With r2SCAN meta-GGA, we obtain for La₄PSbAs₂ (Cmmm) (-2.25% (001) biaxial strain) a length of lattice vector a of 8.659 Å, a length of lattice vector b of 12.23 Å, a c-axis lattice parameter of 4.487 Å, a mass per unit volume of 6.000 g/cm³, a mean nearest-neighbor separation of 3.031 Å and a shortest Sb–neighbor distance in the first coordination shell of 3.146 Å.
Calculations on Nb₇Ta₄ (P1̄) with r2SCAN meta-GGA yield a length of lattice vector a of 2.869 Å, a length of lattice vector b of 7.189 Å, a c-axis lattice parameter of 9.769 Å, a mass per unit volume of 11.50 g/cm³, a mean nearest-neighbor separation of 2.839 Å and a shortest Nb–neighbor distance in the first coordination shell of 2.830 Å.
Calculations on VNa₃Te₄ (R3m) (3 GPa) with GGA-PBEsol yield a length of lattice vector a of 10.59 Å, a c-axis lattice parameter of 6.483 Å, a mass per unit volume of 4.990 g/cm³, a mean nearest-neighbor separation of 2.715 Å, a shortest V–neighbor distance in the first coordination shell of 2.499 Å and a largest V–ligand distance in the first coordination shell of 2.500 Å.
With r²SCAN+D3(BJ), we obtain for WTa₂S₂Se₄ (P3m1) a length of lattice vector a of 3.353 Å, a c-axis lattice parameter of 19.67 Å, a mass per unit volume of 8.029 g/cm³ and a mean nearest-neighbor separation of 2.531 Å.
With r2SCAN meta-GGA, we obtain for Cd4Hg2SeTe5 (Cm) a length of lattice vector a of 17.02 Å, a length of lattice vector b of 4.595 Å, a c-axis lattice parameter of 10.95 Å, a mass per unit volume of 6.317 g/cm³, a mean nearest-neighbor separation of 2.785 Å and a conventional unit cell angle β of 105.6 degrees.
Calculations on Hf3ZrS5Te3 (P3m1) (+2.4% biaxial strain in the (0001) plane) with r²SCAN+D3(BJ) yield a length of lattice vector a of 3.833 Å, a c-axis lattice parameter of 24.70 Å, a mass per unit volume of 6.183 g/cm³, a mean nearest-neighbor separation of 2.645 Å, a shortest S–neighbor distance in the first coordination shell of 2.545 Å and a largest S–ligand distance in the first coordination shell of 2.584 Å.
With r2SCAN meta-GGA, we obtain for Pt₂Ge₃Se₅ (R3̄m) (12 GPa) a length of lattice vector a of 3.743 Å, a c-axis lattice parameter of 44.07 Å, a mass per unit volume of 9.346 g/cm³, a mean nearest-neighbor separation of 2.595 Å, a shortest Pt–neighbor distance in the first coordination shell of 2.557 Å and a largest Pt–ligand distance in the first coordination shell of 2.569 Å.
Calculations on lithium disulfide (LiS) (P6₃/mmc) with HSE06 hybrid DFT yield a length of lattice vector a of 3.962 Å, a c-axis lattice parameter of 9.568 Å, a mass per unit volume of 1.991 g/cm³, a mean nearest-neighbor separation of 2.353 Å, a shortest Li–neighbor distance in the first coordination shell of 2.522 Å and a largest Li–ligand distance in the first coordination shell of 2.647 Å.
Calculations on Ti₂AgLi₃Cs₄Te₈ (C2) (-2% (001) biaxial strain) with r2SCAN meta-GGA yield a length of lattice vector a of 12.97 Å, a length of lattice vector b of 13.13 Å, a c-axis lattice parameter of 8.326 Å, a mass per unit volume of 4.519 g/cm³, a mean nearest-neighbor separation of 2.932 Å and a shortest Te–neighbor distance in the first coordination shell of 2.617 Å.
Calculations on Sc₅SiTe₄ (I4/m) with r2SCAN meta-GGA yield a length of lattice vector a of 9.246 Å, a c-axis lattice parameter of 5.774 Å, a mass per unit volume of 5.136 g/cm³, a mean nearest-neighbor separation of 2.754 Å, a shortest Sc–neighbor distance in the first coordination shell of 2.604 Å and a largest Sc–ligand distance in the first coordination shell of 3.169 Å.
Calculations on Cu₄Ag₃ (I4/mmm) (-2% (001) biaxial strain) with r2SCAN meta-GGA yield a length of lattice vector a of 2.823 Å, a c-axis lattice parameter of 24.52 Å, a mass per unit volume of 9.823 g/cm³, a mean nearest-neighbor separation of 2.586 Å, a shortest Ag–neighbor distance in the first coordination shell of 2.698 Å and a largest Ag–ligand distance in the first coordination shell of 3.272 Å.
Calculations on stibnite-type bismuth(III) sulfide (+1.5% (100) biaxial strain) with r²SCAN+D3(BJ) yield a length of lattice vector a of 11.20 Å, a length of lattice vector b of 4.041 Å, a c-axis lattice parameter of 11.23 Å, a mass per unit volume of 6.713 g/cm³, a mean nearest-neighbor separation of 2.648 Å and a shortest S–neighbor distance in the first coordination shell of 2.593 Å. Measurements on Bi2S3 (Pnma) find a = 11.322 Å (powder X-ray diffraction, on the paper's own axes). Measurements on unstrained Bi2S3 (bismuthinite, Pnma) find a density of 6.78 g/cm³ (natural mineral).